Ta<sub>2</sub>Co (I4/mcm) was studied in HSE06, where its calculated band gap equals 0.00 eV. When it is measured, the band gap is 0 eV (C16, a metal, no gap).
Dy2VAsO8 (I-4m2) (1 + 1 superlattice) was studied in PBEsol+U, where its calculated band gap equals 3.41 eV.
Within PBEsol, Bi<sub>2</sub>VSbO<sub>8</sub> (I-4) (1 + 1 superlattice) is found to have a calculated band gap of 2.33 eV.
Within LDA, ordered MgS<sub>0.5</sub>Te<sub>0.5</sub> (I-42d) is found to have a calculated band gap of 2.27 eV.
Fe<sub>3</sub>Pd<sub>4</sub>Ni (I4/mmm) was studied in HSE06, where its calculated band gap equals 0.00 eV.
Cr2B (I4/mcm) was studied in HSE06, where its calculated band gap equals 0.00 eV. Measurements on Cr2B (I4/mcm) find a band gap of 0 eV (tetragonal, metallic, no gap).
Within r2SCAN, 3R-TaSe<sub>2</sub> is found to have a calculated band gap of 0.00 eV. Experimentally, it has a band gap of 0 eV (a metal, no gap).
CsAuS<sub>2</sub> (P4/mbm) was studied in sX-LDA, where its calculated band gap equals 1.68 eV.
Within PBEsol, Na2RhSbSe4 (P21/m) (2 + 2 superlattice) (remark: doubtful: the gap is so narrow that the bands may be crossed or inverted) is found to have a calculated band gap of 0.11 eV.
Within HSE06, 2H-GeC is found to have a calculated band gap of 3.28 eV.
YGaSiGe (P4/mmm) (1 + 1 superlattice) was studied in HSE06, where its calculated band gap equals 0.00 eV.
Ga<sub>2</sub>Se<sub>2</sub>S (I4<sub>1</sub>md) was studied in r2SCAN+rVV10, where its calculated band gap equals 2.27 eV.
ordered TlAlPSb<sub>0.5</sub>As<sub>0.5</sub> (Pmm2) (1 + 1 superlattice) was studied in HSE06, where its calculated band gap equals 0.65 eV.
Ti<sub>6</sub>AgAu (Pm-3) (1 + 1 superlattice) was studied in HSE06, where its calculated band gap equals 0.00 eV.
RbKH2S2O6 (P-1) (2 + 2 superlattice) was studied in HSE06, where its calculated band gap equals 6.42 eV.
Within r2SCAN+D3(BJ), SnSeS (P3m1) (3 + 3 superlattice) is found to have a calculated band gap of 0.96 eV. Experiment gives SnSeS (alloy, P-3m1) a band gap of 1.59 eV (nanostructure, diffuse reflectance).
HfNbSi (Ima2) was studied in r2SCAN+SOC, where its calculated band gap equals 0.00 eV.
Hf<sub>2</sub>Ni<sub>8</sub>AgHg (P-4m2) (1 + 1 superlattice) was studied in HSE06, where its calculated band gap equals 0.00 eV.
Within PBEsol, MnCuCo4Sn2 (P4/mmm) (2 + 2 superlattice) is found to have a calculated band gap of 0.00 eV.
Within HSE06, a sheet of Pb2Bi2S5 (two layers, parallel, S over a deeper S) is found to have a calculated band gap of 1.35 eV.
An isolated sheet of ordered Sn<sub>0.5</sub>Ge<sub>0.5</sub>Te was studied in PBEsol, where its calculated band gap equals 0.36 eV.
Within PBEsol, ordered Ta<sub>1.5</sub>Nb<sub>1.5</sub>Te (R-3) (2 + 2 superlattice) is found to have a calculated band gap of 0.00 eV.
Within MGGAC, Mg<sub>2</sub>Pd<sub>3</sub>Au<sub>3</sub> (Pmm2) (1 + 1 superlattice) is found to have a calculated band gap of 0.00 eV.
YNiPtB<sub>2</sub>C (Cmmm) (2 + 2 superlattice) was studied in HISS+SOC, where its calculated band gap equals 0.00 eV.
Ti2Ru3Sb2 (R3m) was studied in PBEsol0, where its calculated band gap equals 1.75 eV.
Within LAK, ordered KZr<sub>0.5</sub>Ti<sub>0.5</sub>O<sub>3</sub> (Cm) (1 + 1 superlattice) is found to have a calculated band gap of 2.73 eV.
Within r2SCAN0, ordered Ba<sub>2</sub>SbAs<sub>0.5</sub>P<sub>0.5</sub>Sn (P-1) (2 + 2 superlattice) (remark: doubtful: differences from other cells or methods may come from unequal k-meshes, smearings or other settings) is found to have a calculated band gap of 0.84 eV.
Within vdW-DF3-opt1, CdHgZn4Se2Te4 (C222) (1 + 1 superlattice) (remark: doubtful: the k-points may have missed a band edge, or a crossing of bands) is found to have a calculated band gap of 0.18 eV.
Y<sub>4</sub>PdPtAl<sub>2</sub> (Pmm2) (1 + 1 superlattice) was studied in HLE17, where its calculated band gap equals 0.00 eV.
Within DD-r2SCANH, ZnSiAsP (I2<sub>1</sub>2<sub>1</sub>2<sub>1</sub>) (1 + 1 superlattice) is found to have a calculated band gap of 1.88 eV.
SrAgIn2Sn (I4mm) was studied in PBEsol, where its calculated band gap equals 0.00 eV.
SrAlBi<sub>2</sub> (P4/mmm) was studied in HISS+SOC, where its calculated band gap equals 0.00 eV.